DFT results

formula  symmetry  case  measured  functional  remark  result
Zn$_{2}$Rh$_{4}$TiMg  P4/mmm, tetragonal  substitutional aluminum on the zinc site (site 1 of 2), sublattice concentration 1/8  -  HSE06  -  substitution energy -1.96 eV
(110) Nb$_{4}$TaCN$_{4}$ surface  I4mm, tetragonal  4.4 Å thick film  -  HSE06  doubtful: it includes the strain energy of another functional's geometry  surface energy 1.34 J/m^2
Eu2H3Br  P-3m1  -  -  PBEsol  -  average volume per atom 15.6 Å³ per atom
PtCu2Ag3  Cm  -  -  BEEF-vdW  doubtful: it includes the strain energy of another functional's geometry  formation enthalpy 0.05 eV/atom
(010) LaO$_{2}$ surface  Amm2, orthorhombic  7.4 Å thick film  -  r2SCAN  -  ionization potential 4.11 eV
NiPd$_{4}$Co$_{3}$  P$\bar{6}$m2, hexagonal  -  -  OFR2  -  formation enthalpy 0.08 eV/atom
monazite-type LaCrO4  -  N-on-O substitution (site 1 of 4), 1 in 16  -  r2SCAN  -  substitution energy 3.07 eV
(100) Sn$_{2}$PbTe$_{3}$ surface  Immm, orthorhombic  4.5 Å thick film  -  r²SCAN+rVV10+SOC  doubtful: it includes the strain energy of another functional's geometry  surface energy 0.29 J/m^2
Li$_{3}$PO$_{4}$  I$\bar{4}$2m, tetragonal  -  Li3PO4 (Pmn21): refractive index = 1.553 (at 589 nm, least principal value, optical mineralogy)  HSE06+BSE  -  lowest direct exciton binding energy 1.606 eV; optical gap (lowest bright exciton) 7.709 eV; 589 nm refractive index with excitonic contributions included 1.657
TaPt  P4/nmm  neutral Ta-on-Pt antisite, 32-atom cell, Pt-rich  -  r2SCAN  -  formation energy 3.66 eV
NbHf$_{5}$N$_{6}$  R32, rhombohedral  neutral hafnium antisite on the niobium site, relative to the pure elements, supercell of 48 atoms  -  HSE06  doubtful: it includes the strain energy of another functional's geometry  formation energy -1.10 eV
TaSiC2  R3m  neutral Ta-on-Si antisite, 28-atom cell  -  PBEsol  -  mean density of states in a window of roughly ±0.4 eV centred on E$_{F}$ 0.346 states/eV per atom